Simulation summary

Q: What does DFT-r2SCAN give for Heusler Ru₂VSi?
A: The formation energy is -0.64 eV/atom.

Task: estimate the DFT-r2SCAN result for Mg₃Al₂Si₃O₁₂ garnet.
Answer: theoretical least direct gap 6.09 eV
Experimentally, it has a band gap of 8.7 eV (pyrope, 300 K, normal-incidence specular reflectance).

Task: estimate the revPBE result for Mo2N [I41/amd].
Answer: spin moment of Mo 0.00 μB

Q: What does DFT-HSE06 give for TbFeO₃ [Pnma, No. 62]?
A: The formation energy is -2.76 eV/atom.
When it is measured, the formation enthalpy is -1372 kJ/mol (298.15 K, solid-state electrochemical cells and DSC).

Task: estimate the DFT (LDA) result for Ba₂YInSe₅ [Cmc2₁, No. 36].
Answer: formation energy -1.68 eV/atom

Q: What does B3LYP give for rock salt YbSe?
A: The isotropic shear modulus is 34.4 GPa, the isotropic Young's modulus is 82.4 GPa, the isotropic Poisson's ratio is 0.200, the elastic constant C11 is 105 GPa, the elastic constant C12 is 16.1 GPa and the elastic constant C13 is 16.1 GPa.

Task: estimate the MS2 result for scheelite LiYF₄.
Answer: lattice constant a 5.157 Å and lattice constant c 10.736 Å
Experiment gives it a = 5.175, c = 10.74 Å (scheelite type).

Q: What does HSE06+D3 give for ferroelectric NaNO₂?
A: The formation energy is -0.92 eV/atom.
When it is measured, the formation enthalpy is -359 kJ/mol (rhombic, 298 K).

Q: What does DFT-HSE06 give for Na₂ZnGe₂S₆ [Cc, No. 9] (remark: it relaxed far from the starting structure)?
A: The formation energy is -0.81 eV/atom.

Task: estimate the r²SCAN0 result for inverse perovskite LiBaF₃.
Answer: electronic permittivity 2.39

Q: What does r²SCANh give for monoclinic Cu₆Sn₅?
A: The isotropic shear modulus is 48.8 GPa, the isotropic Young's modulus is 125 GPa, the isotropic Poisson's ratio is 0.280, the elastic constant C11 is 166 GPa, the elastic constant C12 is 62.9 GPa and the elastic constant C13 is 56.4 GPa.
Experimentally, Cu6Sn5 (C2/c) has a shear modulus of 32.68 GPa (293 K, from Young's modulus and Poisson's ratio measured in compression), a Young's modulus of 112.3 GPa (η, monoclinic) and a Poisson's ratio of 0.31 (ultrasonic pulse-echo).

Task: estimate the r²SCAN+rVV10 result for chalcostibite CuSbS2 [Pnma].
Answer: volume 20.5 Å³/atom
As measured, it has a volume of 20.69 Å³/atom (diffraction).